Simulation summary

[DFT (LDA)] Sc3AsTe (P21/m): theoretical electronic band gap = 0.00 eV
[HISS] Au6In3Sb2 (P21/c), (001) surface, 9.8 Å film (remark: doubtful: it includes the strain energy of another functional's geometry): surface formation energy = 0.39 J m-2
[SOGGA] Rb2NbCl6 (Fm-3m), Te_Cl center, site fraction 1/24: density of electronic states g(E) within roughly 0.4 eV on either side of the Fermi level = 0.697 states/eV per atom
[DFT-PBEsol] CsNaHgTe2 (I-4m2), Na_Hg (q = 0) center, 45-site supercell: theoretical widest DOS gap near the Fermi level EF = 0.465 eV, theoretical energy separation between the highest filled and lowest empty states = 0.000 eV
[DFT-PBEsol] Ag2Zn2InGa (Pm): volume = 17.2 Å^3/atom
[BEEF-vdW] Ag7Cu3 (Amm2) (remark: doubtful: it includes the strain energy of another functional's geometry): enthalpy of formation = 0.08 eV/atom
[PET-MAD-S 1.6 (machine-learned potential)] Pd2AuZn6 (P-62m), Va_Pd (q = 0) center, 27 atoms per supercell, pure elements as reference: defect formation energy = 1.64 eV
[r2SCAN+D3(BJ)] Li2WO4(IV): volume = 10.1 Å^3/atom [experiment: volume 10.36 Å³/atom (diffraction)]